Calculated properties

Ce2Pd4PtGa3 (P-4m2) | PBEsol | highest spin moment of any atom 0.465 Bohr magnetons
CoC4N2H8O4 (C2/m), two-dimensional crystal, 1-layer-thick film | r2SCAN+D3(BJ) | highest spin moment of any atom 2.646 Bohr magnetons
Mn2GaLiO6 (R3) | PBEsol | highest spin moment of any atom 2.534 Bohr magnetons
chromium thiophosphate (CrPS4) (C2/m), two-dimensional crystal, 1-layer-thick film | rev-vdW-DF2 | highest spin moment of any atom 2.779 Bohr magnetons
MnInI3, film with its surfaces parallel to the (110) planes, thickness: approx. 8 Å, indexing: ordered cell, substitution: Cl for outermost I | HSE12 (remark: doubtful: the result may have an error that comes from the set-up or the analysis) | highest spin moment of any atom 4.388 Bohr magnetons
CuCrS2 (R3m) | r2SCAN | highest spin moment of any atom 2.998 Bohr magnetons [expt.: ordered moment = 2.37 μB (for Cr, by neutron diffraction)]
HMnOCl (Cmc21) | MS-B86bl | highest spin moment of any atom 4.549 Bohr magnetons
tetragonal strontium hafnate (I4/mcm), Hf-site Y, sublattice concentration 1/6 | r2SCAN+D3(BJ)-ATM (remark: doubtful: the cell's symmetry or starting geometry may have kept it from a lower structure) | highest spin moment of any atom 0.251 Bohr magnetons
V2UO6 (P-31m) | r2SCAN | highest spin moment of any atom 1.158 Bohr magnetons
NiSc7I12 (R-3) | BLYP | highest spin moment of any atom 0.582 Bohr magnetons
MnYbSb2 (P4/nmm) | MS1 (remark: 4f levels left out; 4f moments left out) | highest spin moment of any atom 3.892 Bohr magnetons [expt.: MnYbSb2 (orthorhombic Pnma): ordered moment = 3.17 μB (single crystal, for Mn, single-crystal neutron diffraction)]
AlCr4Te8 (F-43m) | HISS | highest spin moment of any atom 3.494 Bohr magnetons